Compound, Symmetry, System, experimental value, Theory, Calculated band gap [eV]
hexagonal diamond silicon, -, "(10-10) biaxial strain, ε = +1.5%", "unstrained Si (4-layer polytype, P63/mmc): band gap 1.2 eV (optical transmission)", HSE06, 0.82
orthorhombic Co3Ta, Fmmm, -, -, PBEsol+DMFT, 0.00
Hf2SnGeO8, C222, -, -, DD-PBE0, 5.61
monoclinic Be2Li3NaS4, Cm, -, -, PBEsol, 3.95
tetragonal Ag2AuTe4TiTl, P-42m, -, -, HSE06, 1.60
rhombohedral CsSbTe2, R-3m, -, -, MVS, 1.41
tetragonal C2Hf3N2Ta, P4/mmm, lattice parameters set to Hf3ZrC2N2 values, -, LDA, 0.00
tetragonal BrF3N4Th4, I4mm, -, -, ωB97X, 8.38